Task: estimate the TPSS result for cubic SrSnO3 in Pm-3m.
Answer: volume 14 Å3/atom
Measurements on SrSnO3 (Pnma) find a volume of 13.13 Å³/atom (diffraction).

Q: What does PET-OMat-S (machine-learned potential) give for Cd2SeTe in No. 123 (pressurized to 1.5 GPa)?
A: The volume is 26 Å3/atom.

Task: estimate the DFT (LDA) result for SiGe in No. 40 (+1.6% [100] uniaxial strain).
Answer: volume 21 Å3/atom

Q: What does DFT (LDA) give for GaAlPAs in No. 25 (+1% (001) biaxial strain)?
A: The volume is 21 Å3/atom.